Within SOGGA, the (010) surface of W4Ni3 in Cm (6.6 Å film) is found to have a calculated VBM–CBM gap of 0.00 eV.

the rhombohedral InAl₄N₂P₃(112̄0) surface in R3m (5.5 Å film) was studied in HSE12s+SOC, where its calculated VBM–CBM gap equals 1.47 eV.

Within PBEsol, cubic Li₄Mg₄Bi₃As in P4̄3m is found to have a calculated VBM–CBM gap of 0.51 eV.

Within r²SCAN+SOC, the (11-20) surface of Hf2S in P-3m1 (8.5 Å film) is found to have a calculated VBM–CBM gap of 0.00 eV.

Within r²SCAN+rVV10, orthorhombic W₂VReTe₈ in Imm2 is found to have a calculated VBM–CBM gap of 0.52 eV.

Within HSE06, rhombohedral LuMoN₃ in R3c is found to have a calculated VBM–CBM gap of 2.29 eV.

trigonal AgCu₂ in P3̄m1 was studied in HSE06, where its calculated VBM–CBM gap equals 0.00 eV.

Within r²SCAN, monoclinic Zr₆SiGe₅ in C2 is found to have a calculated VBM–CBM gap of 0.00 eV.

monoclinic TiSnS₃Se in Pm was studied in HISS (remark: doubtful: the step to a band edge, which was taken from another method's bands, may not hold here), where its calculated VBM–CBM gap equals 1.31 eV.

A (110) thin film of ScPt₂In (about 7 Å thick, with Al for the outermost In) was studied in HSE12s+SOC, where its calculated VBM–CBM gap equals 0.00 eV.

the orthorhombic Ca₂In₃(100) surface in Fdd2 (10.8 Å film) was studied in r²SCAN+rVV10+SOC, where its calculated VBM–CBM gap equals 0.00 eV.

the monoclinic NbP₂(110) surface in C2/m (9.0 Å film) was studied in HSE03, where its calculated VBM–CBM gap equals 0.00 eV.

the monoclinic Ge₂STe(100) surface in P2₁/m (17.3 Å film) was studied in HSEsol+SOC (remark: doubtful: the cells may differ in a second way, such as a distortion that only some of them made, so their differences needn't come from the stated change), where its calculated VBM–CBM gap equals 1.25 eV.

Within HSE06, monoclinic Y₂AlN₃ in C2/m is found to have a calculated VBM–CBM gap of 1.60 eV.

When bulk Cu2CdGeSe4 (wurtz-stannite, Pmn21) is measured, the band gap is 1.2 eV (300 K, direct). the orthorhombic Cu₂CdGeSe₄(110) surface in Pmn2₁ (10.4 Å film) was studied in LDA, where its calculated VBM–CBM gap equals 0.73 eV.

the monoclinic Cd₃HgSeTe₃(010) surface in Cm (6.8 Å film) was studied in HSE06, where its calculated VBM–CBM gap equals 1.94 eV.

Within SCAN+rVV10, BaBi5 in Immm is found to have a calculated VBM–CBM gap of 0.00 eV.

In experiments on LaPt2Si2 (P4/nmm), the band gap is 0 eV (a metal, no gap). Within PBEsol, orthorhombic LaPt₂Si₂ in Fmmm is found to have a calculated VBM–CBM gap of 0.00 eV.

tetragonal Pd₂CoCuIn₈ in I4/mmm was studied in HSE12s, where its calculated VBM–CBM gap equals 0.00 eV.

Within PBEsol+DMFT, orthorhombic NiSn₄Sb₅ in Fmmm is found to have a calculated VBM–CBM gap of 0.00 eV.

Within HISS, the tetragonal Mg₄HfAg₅(110) surface in P4/mmm (9.0 Å film) is found to have a calculated VBM–CBM gap of 0.00 eV.

the tetragonal Ti₅Pd(110) surface in P4/mmm (6.1 Å film) was studied in HSE12s, where its calculated VBM–CBM gap equals 0.00 eV.

A sheet of InGaS2 in P63mc (3 layers) was studied in r²SCAN+D4, where its calculated VBM–CBM gap equals 1.46 eV.

the tetragonal LaPd₆Te₂(100) surface in I4mm (4.1 Å film) was studied in PBEsol, where its calculated VBM–CBM gap equals 0.00 eV.

Within HSE06, the orthorhombic RbC(010) surface in Pnma (9.4 Å film) is found to have a calculated VBM–CBM gap of 3.06 eV.

monoclinic InAl₄As₃Sb₂ in C2 was studied in MVS, where its calculated VBM–CBM gap equals 1.89 eV.

the tetragonal CaAuCuGe₂(100) surface in I4̄m2 (4.2 Å film) was studied in HSE06, where its calculated VBM–CBM gap equals 0.00 eV.

cubic TiC was studied in WC, where its calculated VBM–CBM gap equals 0.00 eV.

the hexagonal Ta₂RuN₃(101̄0) surface in P6̄2m (17.7 Å film) was studied in mBEEF, where its calculated VBM–CBM gap equals 0.00 eV.

Within HSE06, the orthorhombic ZrNiSi₂(001) surface in Cmcm (9.6 Å film) is found to have a calculated VBM–CBM gap of 0.00 eV.

Within r²SCAN, the monoclinic Zn₂Cr₃O₈(100) surface in C2/m (9.5 Å film) is found to have a calculated VBM–CBM gap of 0.48 eV.

Within HSE06, rhombohedral Pt₂NiAg in R3̄m is found to have a calculated VBM–CBM gap of 0.00 eV.